Calculations on sulfur in Pm3̄m, #221 (at 1.5 GPa) with HSE12s yield a volume of 15.8 Å³ per atom. As measured, S (Fddd) at ambient pressure has a volume of 25.78 Å³/atom (diffraction). With DFT (PBEsol), we obtain for intermetallic CoPtPd₂ in I4̄m2, #119 (on the lattice of CoPtNi2) an electronic density of states near the Fermi level (within about 0.2 eV) of 1.014 states/eV per atom, a Fermi velocity averaged over the Fermi surface of 3.637 10⁵ m/s, a spin polarization near the Fermi level of -16.58 % and a maximum local spin moment of 1.767 Bohr magnetons.